{"compound": "Sc2SnGeO7", "space_group": "No. 8", "method": "PBEsol", "ε_s": 14.4}
{"compound": "carbon dioxide (CO2)", "space_group": "No. 5", "system": "-3% biaxial strain in the (001) plane", "method": "PBEsol", "frequency of the lowest Γ-point optical mode (negative values denote imaginary frequencies) [cm-1]": 154.9, "mean electronic dielectric constant ε_∞": 2.814, "polarization-averaged long-wavelength refractive index": 1.677, "measured": "unstrained CO2 (solid, Pa-3): refractive index = 1.41 (at 589 nm)"}
{"compound": "tungsten(IV) telluride (WTe2)", "space_group": "No. 160", "method": "optPBE-vdW", "mean atomic volume [Å^3/atom]": 27.2}
{"compound": "HfAuCoZn", "space_group": "No. 216", "method": "r2SCAN", "remark": "not the ground state", "mass density [g/cm^3]": 13.08, "avg. NN distance r_NN [Å]": 2.741, "a-axis lattice constant [Å]": 6.331, "⟨d_NN⟩ (Co site, 8-fold coordination) [Å]": 2.741}
{"compound": "SmLa2O4Br", "space_group": "P4/mmm", "method": "HSE06", "net magnetization [μB/atom]": 0.62}
{"compound": "TaW4", "space_group": "No. 166", "system": "+1% biaxial strain in the (11-20) plane", "method": "HISS", "calculated band gap [eV]": 0.00}
{"compound": "TaFeIrAl", "space_group": "No. 216", "method": "revTPSS", "net magnetization [μB/atom]": 0.25}
{"compound": "TiTa2Sb", "space_group": "No. 40", "method": "PBEsol", "calculated band gap [eV]": 0.00}
{"compound": "magnesium germanium nitride (MgGeN2)", "space_group": "No. 160", "method": "PET-OMat-S (machine-learned potential)", "mean atomic volume [Å^3/atom]": 12.3}
{"compound": "V6PtCd", "space_group": "No. 200", "method": "r2SCAN", "mean atomic volume [Å^3/atom]": 14.2}
{"compound": "InGa2AlO6", "space_group": "No. 1", "method": "r2SCAN", "mean atomic volume [Å^3/atom]": 10.4}
{"compound": "CaCuAl", "space_group": "No. 187", "method": "PET-OMat-S (machine-learned potential)", "remark": "doubtful: it relaxed to a cell whose proportions differ from the given one's by over 8%", "formation energy from the elements [eV per atom]": -0.20}
{"compound": "cubic BaFeO3", "space_group": "No. 221", "system": "+1.2% biaxial strain in the (111) plane", "method": "r2SCAN", "net magnetization [μB/atom]": 0.80, "measured": "unstrained BaFeO3 (cubic perovskite, Pm-3m): saturation moment per atom = 0.7 μB (powder, in a saturating field, magnetisation)"}
{"compound": "HfNb3C4", "space_group": "Pm-3m", "method": "r2SCAN", "D(E) averaged from about 0.2 eV below to about 0.2 eV above E_F [states/eV per atom]": 0.306}
{"compound": "SrYAuS3", "space_group": "No. 63", "method": "r2SCAN", "remark": "doubtful", "electron effective mass [mₑ]": 0.32}
{"compound": "ZrTaAlC", "space_group": "No. 187", "method": "HSE06", "D(E) averaged from about 0.2 eV below to about 0.2 eV above E_F [states/eV per atom]": 0.297}
{"compound": "Ba2CaSe3", "space_group": "P-3m1", "method": "N12", "calculated band gap [eV]": 1.85}
{"compound": "ordered Mg0.5Cd0.5O", "space_group": "No. 122", "method": "HSE06", "calculated band gap [eV]": 2.67}
{"compound": "NbRhNi2", "space_group": "No. 123", "method": "SevenNet-l3i5 (machine-learned potential)", "remark": "without LO-TO splitting", "highest-frequency Γ mode without LO–TO splitting [cm-1]": 228}
{"compound": "TaNi2Al", "space_group": "Immm", "method": "r2SCAN", "mean atomic volume [Å^3/atom]": 13.1}
{"compound": "Ga2AlBP4", "space_group": "P3m1", "system": "+3% biaxial strain in the (10-10) plane, other dimensions held", "method": "PBEsol", "calculated E_g (direct) [eV]": 0.495}
{"compound": "Au2GeS3", "space_group": "No. 9", "method": "MACE-MPA-0 (machine-learned potential)", "formation energy from the elements [eV per atom]": -0.07}
{"compound": "Ti2CuPdGa2", "space_group": "No. 187", "method": "PET-OMAD-S (machine-learned potential)", "formation energy from the elements [eV per atom]": -0.51}
{"compound": "Ti5S2Se6Te2", "space_group": "No. 156", "method": "HSE06", "D(E) averaged from about 0.4 eV below to about 0.4 eV above E_F [states/eV per atom]": 0.241}